Simulation summary

* Li4SSe (R-3m), (11-20) surface, 6.2 Å film: revTPSS IP 5.3 eV
* AlZr (P-6m2), (11-20) surface, 9.2 Å film: DFT-r2SCAN (remark: doubtful: it includes the strain energy of another functional's geometry) E_surf 1.3 J m⁻²
* rhombohedral PbSiGe2(11-20) surface (R3m, No. 160), film thickness 8.3 Å: DFT-PBEsol E_surf 0.7 J m⁻²
* GaAlN2 (P3m1), neutral Ga vacancy (site 3 of 3), 48-atom cell: DFT-PBEsol net spin magnetization integrated over the cell 2.979 μB, maximum local spin moment 0.249 μB
* hexagonal tin monocarbide (P63mc, No. 186), neutral carbon vacancy defect (site 1 of 2), supercell of 32 atoms: DFT (LDA) calculated HOMO-LUMO energy gap ΔEHL 0.000 eV
* orthorhombic Al3Zn2(010) surface (Immm, No. 71), film thickness 21.3 Å: PBE+D3 calculated band gap 0.0 eV
* Ge5SSe2Te2 (Cm), (010) surface, 4.0 Å film: DFT (LDA) (remark: doubtful: it includes the strain energy of another functional's geometry) E_surf 0.3 J m⁻²
* mercury(II) telluride, (110) thin film, ca. 12 Å thick, outermost tellurium exchanged for selenium: HSE06@PBE calculated band gap 0.7 eV
* cubic SnPtCdLi(110) surface (F-43m, No. 216), film thickness 6.9 Å: DFT-r2SCAN E_surf 0.8 J m⁻²
* rhombohedral Sn2GeSi(11-20) surface (R3m, No. 160), H-terminated 8.7 Å slab: DFT-PBE electron affinity 3.7 eV
* orthorhombic MoWN2(100) surface (Imm2, No. 44), film thickness 5.7 Å: MACE-MPA-0 (machine-learned potential) E_surf 2.0 J m⁻²
* trigonal Zr2TiN3 (P-3m1, No. 164): DFT-PBE cell length a 3.178 Å, unit-cell parameter c 7.745 Å
* orthorhombic Nb2Ta3C5(010) surface (Immm, No. 71), film thickness 4.4 Å: DFT-PBEsol work function 3.4 eV
* orthorhombic GaInSTe(100) surface (Pmn21, No. 31), film thickness 6.1 Å: DFT-PBEsol average distance from each atom to its closest neighbor 2.517 Å, slab thickness between the outermost nuclei 4.517 Å, shortest nearest-neighbor distance 2.376 Å
* monoclinic Ta2ZrC3 (P21/m, No. 11): DFT-PBEsol shortest nearest-neighbor distance 2.218 Å
* orthorhombic Zn2ZrHf (Cmm2, No. 35): DFT-PBEsol volume 18 Å3/atom
* cubic elemental potassium(001) surface (Im-3m, No. 229), film thickness 10.4 Å: AM05 work function 2.2 eV; vs measured: K (bcc, Im-3m): work function 2.3 eV (polycrystal, photoelectric)
* trigonal WNbSSe3 (P3m1, No. 156), neutral tungsten vacancy defect, supercell of 24 atoms: PBE+D3(BJ) average outward breathing displacement of the defect's nearest neighbours 0.000 Å, maximum displacement of a host atom from its unrelaxed position 0.067 Å
* Hf4ZrS10, As substituting for S (site 3 of 3) in a sheet, 10% As: TPSS (remark: doubtful) net spin magnetization integrated over the cell 0.200 μB, maximum local spin moment 0.050 μB
* cubic indium monoarsenide (Pa-3, No. 205): DFT-PBEsol cell length a 7.423 Å
* B2 nickel monoaluminide(110) surface, film thickness 12.3 Å: revPBE work function 4.7 eV; vs measured: work function 4.81 eV (CsCl structure (B2), (110) face, photoemission low-energy cutoff)
* anatase HfO2 (I41/amd), (100) surface, 4.0 Å film: DFT-PBEsol calculated smallest valence-to-conduction band gap at the same k-point 4.486 eV; vs measured: bulk HfO2 (phase not stated): smallest direct gap 5.9 eV
* HfWO4 (P21), (100) surface, 9.8 Å film: DFT-PBEsol E_surf 1.3 J m⁻²
* fluorite-type nickel disilicide(110) surface, film thickness 5.8 Å: PET-OMat-S (machine-learned potential) E_surf 1.2 J m⁻²